First-principles data

[PET-OMat-S+D3(BJ) (machine-learned potential)] Hf₃Si₃N₈ (R3̄m, No. 166): volume = 11 Å³ per atom
[MACE-MPA-0+D3(BJ) (machine-learned potential)] aluminium oxide (Cmc2₁, No. 36): volume = 13 Å³ per atom; vs experimental value: Al2O3 (R-3c): volume 8.50 Å³/atom (diffraction)
[SevenNet-l3i5 (machine-learned potential)] SrZrO3 (Amm2): volume = 15 Å³ per atom; vs experimental value: SrZrO3 (Pnma): volume 13.79 Å³/atom (diffraction)
[PBEsol] NbWSe₄, two-dimensional crystal: near-Fermi-level density of states (DOS, window half-width ≈ 0.2 eV) = 0.588 states/eV per atom, mean 2D Young's modulus = 98.08 N/m
[PBEsol] InGa₂AlO₆ (R3, No. 146) (remark: without LO-TO splitting): highest-frequency Γ mode without LO–TO splitting = 670 cm-1
[PBE] FeCoPd (Imm2, No. 44) (remark: doubtful: it includes the strain energy of another functional's geometry): E_f = 0.1 eV atom⁻¹
[PBE] Mn4Te3Se (Pm-3m) (remark: not the ground state): net magnetic moment μ = 2.3 μ_B/atom
[PBEsol] ordered Ga₀.₅Al₀.₅As (Cm, No. 8), -1.6% uniaxial strain along [100]: cell parameter a = 13.12 Å, b-axis lattice constant = 4.033 Å, unit-cell edge length c = 6.991 Å, calculated density = 4.490 g cm⁻³, average distance from each atom to its closest neighbor = 2.444 Å, smallest first-neighbour distance of aluminum = 2.440 Å
[PET-MAD-S 1.6 (machine-learned potential)] Hf₂Zr₂C₃N (R3m, No. 160): E_f = -1.4 eV atom⁻¹
[CHGNet 0.3.0 (machine-learned potential)] MgCdCo4O8 (F-43m), +1.5% biaxial strain in the (110) plane, other dimensions held: energy difference ΔE with respect to the unstrained lattice = 0.541 meV atom⁻¹, direction-averaged in-plane stress σip (positive for tension) = -1.380 GPa
[r²SCAN] GaAl₅P₃As₃ (P3m1, No. 156), at 1 GPa: volume change = -1.196 %
[PBEsol] Si₃GeN₄SeO (P1, No. 1), +1.5% biaxial strain in the (100) plane, other dimensions held: me* = 0.42 m₀
[GFN1-xTB (tight binding)] Ge (P43212): frequency of the lowest Γ-point optical mode (negative values denote imaginary frequencies) = 52.69 cm-1
[LDA] ordered GaSe₀.₁₂₅S₀.₈₇₅ (P3m1, No. 156), at 2 GPa: calculated lowest direct bandgap = 1.325 eV
[PBE] HfZr₂VN₄ (Pmm2, No. 25), spins alternating (010) planes: net magnetic moment μ = 0.0 μ_B/atom
[LAK] manganese monoselenide (P6₃/mmc, No. 194): maximum local spin moment = 4.382 μ_B
[SevenNet-l3i5 (machine-learned potential)] Ca₂ZrTiO₆ (P4/mmm, No. 123): E_f = -3.0 eV atom⁻¹
[PBE] Si₃As₄ (P4̄3m, No. 215): calculated density = 4.115 g cm⁻³, average distance from each atom to its closest neighbor = 2.427 Å, cell parameter a = 5.371 Å, average Si-site bond length (4 nearest neighbors) = 2.427 Å
[rSCAN] HfZr2TiO8 (Pmm2): calculated lowest direct bandgap = 2.181 eV
[PBEsol] LiLu₂Pt (Fm3̄m, No. 225): volume = 20 Å³ per atom
[r²SCAN] MgZn₂Se₃ (Imm2, No. 44): cell parameter a = 4.064 Å, b-axis lattice constant = 12.21 Å, unit-cell edge length c = 5.769 Å, calculated density = 4.547 g cm⁻³, average distance from each atom to its closest neighbor = 2.471 Å, smallest first-neighbour distance of selenium = 2.455 Å
[PBEsol] 4H-carborundum, -3% biaxial strain in the (0001) plane: volume = 10 Å³ per atom; vs experimental value: unstrained SiC (R3m): volume 10.33 Å³/atom (diffraction)
[vdW-DF] BaPbHf₂O₆ (P4/mmm, No. 123) (remark: doubtful): mh* (harmonic average over directions) = 1.753 m₀
[HSE06@PBE] SnHf₃Se₈ (P4̄, No. 81): calculated band gap = 2.1 eV
[PBEsol] In₂GaP₃ (P3m1, No. 156), +1.5% biaxial strain in the (0001) plane: out-of-plane strain normal to (0001) = -0.820 %
[SevenNet-0 (machine-learned potential)] MgSiO3 (Cm) (remark: doubtful: it relaxed to a cell whose proportions differ from the given one's by over 8%): volume = 11 Å³ per atom; vs experimental value: MgSiO3 (Pbca): volume 10.41 Å³/atom (diffraction)
[PBEsol] TlGeI₃ (R3m, No. 160), +0.8% uniaxial strain along [0001]: volume = 40 Å³ per atom
[HSE06@PBE] CsKTeCl₆ (F4̄3m, No. 216): calculated lowest direct bandgap = 3.670 eV
[PBEsol] Au₃In (Fm3̄m, No. 225): near-Fermi-level density of states (DOS, window half-width ≈ 0.2 eV) = 0.282 states/eV per atom, average vF = 13.40 10⁵ m/s
[MACE-MPA-0 (machine-learned potential)] TaNbO₅ (P2/m, No. 10): E_f = -2.8 eV atom⁻¹
[LDA] Ag₆Cr₂O₈BrCl (P4mm, No. 99): cell parameter a = 7.169 Å, unit-cell edge length c = 5.206 Å, calculated density = 6.172 g cm⁻³, average distance from each atom to its closest neighbor = 1.996 Å
[SevenNet-0 (machine-learned potential)] FePtNi6 (P4/mmm): E_f = 0.0 eV atom⁻¹